Computed values

compound, space group, system, expt., functional, remark, result
In2TeSSe, Cc, -, -, r²SCAN, -, mean nearest-neighbour (NN) spacing 2.572 angstrom; cell length a 11.07 angstrom; cell length b 10.53 angstrom; c-axis length 7.812 angstrom; angle β between the conventional lattice vectors a and c 129.0 °; mean In-site bond distance (CN = 4) 2.648 angstrom
SnZnSc2O6, R3, uniaxial strain ∥ [0001]: +1%, -, GGA-PBEsol, -, static dielectric constant κ 18.4
Al2GaN3, Immm, (010) plane strained biaxially by -1.5%, "Al2GaN3 (alloy, P63mc): band gap = 4.87 eV (film, optical transmittance and reflectance)", HSEsol, -, calculated band-gap energy 4.10 eV
Cu2FeCa3O6, C2/m, -, -, r²SCAN, -, formation energy per atom -2.12 eV atom⁻¹
ordered Zn2SbI0.5Br0.5, I-4, -, -, r²SCAN, -, average electron effective mass 0.13 m_0
In4As2NP, Cm, pressure: 2 GPa, -, r²SCAN, -, cell length a 14.94 angstrom; cell length b 4.053 angstrom; c-axis length 6.997 angstrom; mass density 5.783 g cm⁻³; mean nearest-neighbour (NN) spacing 2.374 angstrom; distance from indium to the closest atom in its first coordination shell 2.212 angstrom
Au2InAsTe4, P1, -, -, r²SCAN, doubtful, mean clamped-ion dielectric constant 11.81; directionally averaged long-wavelength refractive index 3.436
V5Si, Cmmm, pressure: 4.5 GPa, -, r²SCAN, -, lowest zone-center optical phonon frequency (negative if imaginary) 148.7 cm^-1